Q: What does PET-OMat-S (machine-learned potential) give for RbCuMnN₂ (space group P4̄m2, #115) (under an applied pressure of 6 GPa)?
A: The volume is 15.2 Å³/atom.

Q: What does PET-OMAD-S (machine-learned potential) give for ordered Ga₀.₂₅Al₀.₇₅Sb (space group Pmm2, #25) (under an applied pressure of 8 GPa)?
A: The volume is 21.0 Å³/atom.

Q: What does EAM (force field) give for Au (space group I4/mmm)?
A: The volume is 16.9 Å³/atom.
In the lab, Au (Fm-3m) shows a volume of 16.88 Å³/atom (293 K, diffraction).

Q: What does vdW-DF-cx give for Al₂SSe₂ (space group P3m1, #156) (under an applied pressure of 3 GPa)?
A: The volume is 19.7 Å³/atom.